Li2WO3(TeO3) in P21/c, #14 by DFT-r2SCAN -> formation energy -2.01 eV per atom
klockmannite CuSe in P63/mmc by HSE06+D3 -> formation energy -0.14 eV per atom; vs measured: formation enthalpy -39.5 kJ/mol, or -0.205 eV/atom (α, 298.15 K, direct synthesis calorimetry)
Pb2MnO4 in P-421c, #114 by DFT-PBEsol -> formation energy -1.42 eV per atom
K2CrO4 in Pnma, #62 by HSE06+D3 -> theoretical band gap Eg 4.67 eV
Co2SiO4 in Pnma, #62 by r²SCAN+D4 -> c33 307 GPa, c44 61.6 GPa, c66 49.6 GPa
hcp Er by optB86b-vdW -> shear modulus of a randomly oriented polycrystal 30.3 GPa, E (polycrystalline average) 74.7 GPa, isotropic Poisson's ratio 0.233, c11 85.4 GPa, c12 25.5 GPa, c13 26.0 GPa; vs measured: shear modulus 28.3 GPa (hexagonal), Young's modulus 73.4 GPa (hcp), Poisson's ratio 0.237 (298 K), C11 84.1 GPa (hexagonal, single crystal, 298 K), C12 29.4 GPa (295 K, measured values compiled by Hearmon), C13 22.22 GPa (hcp, 300 K)
Sr2CuO2Br2 in I4/mmm, #139 by r²SCAN+rVV10 -> cohesive energy 4.62 eV per atom
CrB-type ZrNi by BLYP -> volume per atom 17.4 Å^3/atom; vs measured: volume 16.65 Å³/atom (diffraction)
bct In by revPBE -> shear modulus of a randomly oriented polycrystal 4.12 GPa, E (polycrystalline average) 11.9 GPa, isotropic Poisson's ratio 0.439, c11 41.2 GPa, c12 23.8 GPa, c13 31.1 GPa; vs measured: shear modulus 3.73 GPa (face-centred tetragonal), Young's modulus 10.4 GPa (293 K), Poisson's ratio 0.45 (298 K), C11 45.35 GPa (tetragonal, single crystal, 300 K, adiabatic), C12 40.06 GPa (tetragonal, single crystal, 300 K, adiabatic), C13 41.5 GPa (body-centered tetragonal, single crystal, 298 K, adiabatic)
tetragonal TlSe in I4/mcm, #140 by OFR2 -> formation energy -0.32 eV per atom; vs measured: formation enthalpy -61 kJ/mol, or -0.316 eV/atom (α, 298.15 K, electrochemical cell)
CuV2S4 in Fd-3m, #227 by BLYP -> cell length a 10.048 Å; vs measured: a = 9.824 Å (spinel)
B2 ScRh in Pm-3m, #221 by r²SCAN0 -> volume per atom 16.3 Å^3/atom; vs measured: volume 16.45 Å³/atom (diffraction)
Heusler Pd2ZrAl in Fm-3m, #225 by AM05 -> cell length a 6.381 Å; vs measured: a = 6.39 Å (L2_1, polycrystal, powder XRD Rietveld)
rock-salt RbI in Fm-3m by rev-vdW-DF2 (remark: without LO-TO splitting) -> ω_max(Γ) 79 cm^-1; vs measured: RbI (Fm-3m): highest zone-centre phonon 76 cm⁻¹ (film, far-infrared transmission)
Tl2Hg3Te4 in C2/c, #15 by HSE06, corrected for spin-orbit coupling -> theoretical Eg (direct) 1.35 eV; vs measured: optical gap 0.9 eV (at an unstated temperature)
ilmenite-type NiTiO3 by PBEsol+U, on the crystal relaxed again in that, with a U of 6.2 eV on Ni (remark: the highest of several in any direction) -> ωLO(q → 0) 760 cm^-1